As measured, PbSeO3 (P21/m) has a volume of 15.93 Å³/atom (diffraction). With rev-vdW-DF2, we obtain for PbSeO<sub>3</sub> in P2<sub>1</sub>/m an average volume per atom of 15.9 Å^3/atom. Calculations on TaP in I41md with r2SCAN meta-GGA yield an average volume per atom of 15.8 Å^3/atom. With MACE-MPA-0 (machine-learned potential), we obtain for a neutral Hf vacancy defect (site 3 of 3) in HfTiN<sub>2</sub> in C2 (pure-element reservoirs, 36-atom supercell) an energy of formation of 2.73 eV. Calculations on TiMoC in P3m1 with DFT (PBEsol) (remark: without LO-TO splitting) yield a highest optical phonon frequency at Γ of 674 1/cm. Calculations on neutral Cu at an interstitial site in Si<sub>4</sub>C<sub>3</sub>Ge in Amm2 (supercell of 32 atoms) with SCAN yield a density of states N(E) averaged over approximately E<sub>F</sub> ± 0.4 eV of 0.134 states/eV per atom. With DFT (PBE), we obtain for the face-centered cubic Ru(111) surface (6.5-Å-thick slab) (remark: doubtful: it includes the strain energy of another functional's geometry) an E<sub>surf</sub> of 2.27 J/m^2. Calculations on CaSn<sub>3</sub>Se<sub>2</sub>S<sub>2</sub> in P4/mmm with r2SCAN meta-GGA yield a Hill-averaged shear modulus G<sub>H</sub> of 31.00 GPa, a Young's modulus E in the Hill approximation of 78.48 GPa and a highest Γ-point phonon frequency of the simulation cell of 200.6 1/cm. Calculations on BiSbSTe<sub>2</sub> in R3m with PBE+D4 (remark: doubtful: it includes the strain energy of another functional's geometry) yield a ΔH<sub>f</sub> of -0.24 eV per atom. Calculations on a neutral Se vacancy defect (site 3 of 3) in HfSnSSe<sub>3</sub> in P3m1 (supercell of 24 atoms) with DFT (PBE) (remark: doubtful: the moment doesn't fit the electron count, so bands are partly filled on this k-mesh) yield a theoretical widest band gap in the vicinity of the Fermi level of 0.506 eV and a theoretical energy of the lowest unoccupied state relative to the highest occupied state of 0.000 eV. With r2SCAN meta-GGA, we obtain for Zr<sub>2</sub>SnGeO<sub>8</sub> in I-42m a ΔH<sub>f</sub> of -2.73 eV per atom. With PBEsol+D3(BJ), we obtain for Mg<sub>4</sub>Zn<sub>3</sub>HgSe<sub>2</sub>Te<sub>6</sub> in Cm (remark: doubtful: it includes the strain energy of another functional's geometry) an energy relative to the composition-weighted average of Mg<sub>2</sub>Hg<sub>2</sub>SeTe<sub>3</sub> and Mg<sub>2</sub>Zn<sub>2</sub>SeTe<sub>3</sub> in their Pmm2 forms of 0.115 meV atom⁻¹. Calculations on the (10-10) surface of Mo3CP2 in R32 (6.2 Å film) with DFT (PBEsol) yield a density of states N(E) averaged over approximately E<sub>F</sub> ± 0.2 eV of 0.664 states/eV per atom. Calculations on the (100) surface of GaAl2 in C2/m (21.0 Å film) with DFT-LDA yield a theoretical band gap of 0.00 eV. Calculations on the (110) surface of SrCaOsH6 in F-43m (7.8 Å film) with HSE06@PBE yield a theoretical band gap of 2.86 eV. Calculations on the L10 NiFe(101) surface in P4/mmm (12.1-Å-thick slab) with DFT (PBEsol) yield an E<sub>surf</sub> of 2.50 J/m^2. Calculations on Al on the Ru site in RuIrO<sub>4</sub> in P-42<sub>1</sub>m (1 out of 4) with DFT (PBEsol) yield a density of states N(E) averaged over approximately E<sub>F</sub> ± 0.4 eV of 0.483 states/eV per atom. Calculations on the ZrTa<sub>2</sub>C<sub>3</sub>(10-10) surface in P-3m1 (11.0-Å-thick slab) with DFT (PBEsol) yield a workfunction of 4.46 eV. Calculations on Au<sub>3</sub>InGa<sub>2</sub>Sb<sub>2</sub> in Pmm2 with DFT (PBE) yield a density of 9.122 g/cc, an average nearest-neighbour interatomic distance of 2.654 Å, an a of 4.696 Å, a b-axis length of 8.365 Å, a c of 5.045 Å and a mean separation ⟨d⟩ between indium and its 4 closest neighbors of 2.837 Å. Measurements on KO (Cmce) find a density of 2.4 g/cm³. With DFT (PBE), we obtain for KO in P-62m a density of 2.417 g/cc, an average nearest-neighbour interatomic distance of 2.109 Å, an a of 7.143 Å, a c of 5.141 Å and a mean O NN distance of 1.539 Å. Calculations on Ga<sub>3</sub>Al<sub>3</sub>As<sub>3</sub>Sb<sub>2</sub>P in P31m with r²SCAN+D3(BJ) yield a theoretical band gap of 1.24 eV. With DFT (PBEsol), we obtain for a neutral Zn vacancy (site 2 of 3) in MgZnO2 in P3m1 (36-atom cell) (remark: doubtful: the moment doesn't fit the electron count, so bands are partly filled on this k-mesh) a total magnetization of the cell of 1.755 μ_B and a largest atomic spin magnetic moment of 0.301 μ_B. With HSE06@PBE, we obtain for Ba<sub>3</sub>Zn<sub>3</sub>AsPTeO<sub>14</sub> in P3 a theoretical band gap of 4.41 eV. Calculations on TaNbAl<sub>6</sub> in Cmmm (in-plane biaxial strain of -0.75%, (010)-oriented, i.e. {001} in the tetragonal setting) with DFT (PBEsol) yield an a of 5.370 Å, a b-axis length of 8.559 Å and a c of 5.370 Å. With vdW-DF-cx, we obtain for Bi<sub>4</sub>Sb<sub>4</sub>S<sub>6</sub>Te<sub>3</sub>Se<sub>3</sub> in Pm (remark: doubtful: it includes the strain energy of another functional's geometry) a ΔH<sub>f</sub> of -0.28 eV per atom. With PBE0@PBE, we obtain for a two-dimensional crystal of In<sub>2</sub>SeS in R3m (2 layers thick) a theoretical band gap of 2.50 eV. Calculations on TaN in P-6m2 (with -2.4% equibiaxial strain applied parallel to (0001)) with DFT (PBEsol) yield a density of states N(E) averaged over approximately E<sub>F</sub> ± 0.4 eV of 0.049 states/eV per atom. With r2SCAN meta-GGA, we obtain for the 2H-SiGe(10-10) surface (13.5 Å film with H-terminated surfaces) a γ (relative to bulk and molecular H<sub>2</sub>) of 0.222 J/m^2. With DFT (PBE), we obtain for a neutral Al vacancy defect (next to 8 Al, 1 Nb, 2 Ta and 1 Ti) in TiTaNbAl<sub>9</sub> in Fmm2 (supercell of 36 atoms) a density of states N(E) averaged over approximately E<sub>F</sub> ± 0.4 eV of 0.382 states/eV per atom. With optB88-vdW, we obtain for a two-dimensional crystal of SnBiSbTe<sub>4</sub> in R3m (layer number N = 1) (remark: doubtful: it includes the strain energy of another functional's geometry) a cleavage energy of 0.36 J/m^2. Measurements on bulk C (diamond, Fd-3m) find a smallest direct gap of 7.3 eV (Γ25'v to Γ15c). Calculations on the C(10-11) surface in R-3 (3.9 Å film with H-terminated surfaces) with DFT (PBE) yield a theoretical direct band gap of 4.977 eV. Calculations on the FeCoPd<sub>2</sub>(110) surface in Pmmm (4.4-Å-thick slab) with r2SCAN meta-GGA yield a density of states N(E) averaged over approximately E<sub>F</sub> ± 0.2 eV of 0.524 states/eV per atom, a near-E<sub>F</sub> spin polarization of -40.19 % and a largest atomic spin magnetic moment of 3.367 μ_B. In experiments on Cd0.75Hg0.25Te (alloy, F-43m), the optical gap is 1.15 eV (film, electrodeposited as x = 0.72, annealed at 300 C with Hg loss, optical absorption). Calculations on Cd<sub>3</sub>HgTe<sub>4</sub> in P-43m with DFT (PBE) yield a theoretical band gap of 0.18 eV.